Calculated properties

Within HSE06, a (110) slab of PdIrLa$_{2}$ (space group P4/mmm) (5.0 Å thick film) is found to have a calculated bandgap of 0.00 eV.
Within r²SCAN, a (110) slab of RhNb$_{4}$Ta$_{3}$ (space group P4/mmm) (11.5 Å thick film) is found to have an E$_{surf}$ of 2.43 J/m2.
Within PBEsol, FeSc$_{5}$ (space group P$\bar{1}$) is found to have an atomic volume of 20.7 Å³ per atom.
An atomically thin sheet of SnNbSe$_{4}$ (space group C2/m) (layer number N = 1) was studied in r²SCAN, where its density of electronic states g(E) within roughly 0.2 eV on either side of the Fermi level equals 0.437 states/eV per atom.
InPdRhY (space group F$\bar{4}$3m) was studied in PBEsol, where its calculated bandgap equals 0.00 eV.
Within PBEsol, AlPd$_{5}$Mg$_{2}$ (space group Pbam) (remark: without LO-TO splitting) is found to have a top zone-centre optical mode of 326 cm-1.
Within r²SCAN, mercury substituting for gold in L12-ordered CuAu$_{3}$ (8.33% Hg doping) is found to have a density of electronic states g(E) within roughly 0.4 eV on either side of the Fermi level of 0.270 states/eV per atom.
A (100) slab of Zn$_{4}$BeSe$_{3}$Te$_{2}$ (space group Imm2) (8.1 Å thick film) was studied in HSE06, where its E$_{surf}$ equals 0.28 J/m2.
Within HSE06, NiNaO$_{2}$ (space group P2$_{1}$/c) is found to have a separation of the closest pair of atoms of 1.885 Å.
The (11-20) surface of Au3Sb2 (space group R-3m) (7.9 Å film) was studied in LDA, where its density of electronic states g(E) within roughly 0.2 eV on either side of the Fermi level equals 0.546 states/eV per atom.
Within HSE06+SOC, a neutral zirconium antisite on the sodium site in ZrAu$_{3}$NaTe$_{4}$ (space group P$\bar{4}$3m) (36 atoms/cell) (remark: doubtful) is found to have a calculated widest gap in the density of states around E$_{F}$ of 0.491 eV, a net magnetic moment of the simulation cell (spin only) of 2.992 μB and a maximum local spin moment of 0.992 μB.
Within HISS, the (11-20) surface of Ba4N2HBr (space group R-3m) (6.0 Å film) is found to have an electron affinity (EA) of 1.22 eV.
Within HSE06, Cu$_{4}$Ni$_{5}$Co (space group P4/mmm) is found to have a net magnetic moment μ of 0.53 Bohr magnetons per atom.
Within PBEsol, a (010) slab of Hg$_{3}$SSe$_{2}$ (space group Cc) (19.3 Å thick film) is found to have an ionisation energy of 5.28 eV.
Within HSE06, RuLi$_{5}$O$_{4}$ (space group C2/m) is found to have a calculated bandgap of 2.73 eV.
A (110) slab of FeF$_{2}$ (space group C2/m) (12.0 Å thick film) was studied in r²SCAN (remark: not the ground state), where its net magnetic moment μ equals 1.33 Bohr magnetons per atom.
Within r²SCAN+rVV10, a neutral Ge vacancy (next to 1 C) in Sn2Ge3C (space group Cm) (30-atom cell, from the pure elements) (remark: doubtful: it includes the strain energy of another functional's geometry) is found to have a defect formation energy of 0.72 eV.
ZrMn6AlIn3Sn2 (space group P-6m2) was studied in r²SCAN, where its crystallographic density D$_{x}$ equals 7.032 g/cm3, its ⟨d$_{NN}$⟩ equals 2.770 Å, its cell length a equals 5.555 Å, its c-axis length equals 9.099 Å, its mean nearest-neighbour (NN) distance of tin for a coordination number of 6 equals 2.882 Å and its mean nearest-neighbour (NN) distance of indium for a coordination number of 6 equals 2.842 Å.
A (001) slab of VMg$_{4}$O$_{5}$ (space group I4/m) (6.4 Å thick film) was studied in r²SCAN (remark: not the ground state), where its electron affinity (EA) equals 1.53 eV.
Hf5ScRu4Ga2 (space group I4/mmm) was studied in r²SCAN, where its S-wave velocity of the polycrystalline material equals 2.483 km/s and its Debye temperature Θ$_{D}$ from the average sound velocity equals 319.9 K.
A (001) slab of ZnNiAs (space group P4/nmm) (22.1 Å thick film) was studied in HSE06, where its vacuum work function equals 4.49 eV.
Pd5Zn2Si (space group Pbam) was studied in PBEsol, where its softest optical mode frequency at q = 0 (negative if unstable) equals 58.41 cm-1.
Within HSE06, a neutral niobium antisite on the zirconium site in Nb$_{2}$ZrN$_{3}$ (space group R32) (48-atom simulation cell, with respect to the elemental phases) (remark: doubtful: it includes the strain energy of another functional's geometry) is found to have a defect formation energy of 1.04 eV.
Within PBEsol, Sc$_{2}$AsSe (space group P6$_{3}$/mmc) is found to have a bulk modulus B$_{0}$ of 91 GPa.
Within HSE06, a neutral vacant oxygen site (site 2 of 2) in WMn$_{3}$O$_{6}$ (space group R3) (40-atom simulation cell, with respect to the elemental phases) is found to have a defect formation energy of 5.08 eV.
A neutral H interstitial in HfTiBr6 (space group P-31m) (24-atom cell, from the pure elements) was studied in rVV10 (remark: doubtful), where its defect formation energy equals 0.51 eV.
A neutral Pt vacancy (site 1 of 5) in WPt14Pd (space group P4/mmm) (32-atom cell) was studied in r²SCAN, where its density of electronic states g(E) within roughly 0.4 eV on either side of the Fermi level equals 1.150 states/eV per atom.
Within r²SCAN+rVV10, a neutral Ga vacancy (9-fold site) in CaNiGa6 (space group P4/mmm) (32-atom cell) is found to have a density of electronic states g(E) within roughly 0.4 eV on either side of the Fermi level of 0.290 states/eV per atom.
Within r²SCAN, PdTi$_{2}$Ge$_{2}$ (space group P4/mbm) is found to have a crystallographic density D$_{x}$ of 7.343 g/cm3, a ⟨d$_{NN}$⟩ of 2.521 Å, a cell length a of 6.447 Å, a c-axis length of 3.780 Å and a mean nearest-neighbour (NN) distance of germanium for a coordination number of 9 of 2.623 Å.
Within PBEsol, germanium substituting for antimony (site 1 of 2) in In$_{2}$AsSb (space group P1) (1 out of 8) is found to have a substitutional energy of 0.75 eV.
Within r²SCAN, a (100) slab of PdRb$_{2}$SSe (space group Imm2) (7.4 Å thick film) is found to have an electron affinity (EA) of 2.18 eV.
Hg$_{2}$U (space group P6/mmm) was studied in PBEsol, where its atomic volume equals 21.9 Å³ per atom. Experiment gives it a volume of 23.00 Å³/atom (diffraction).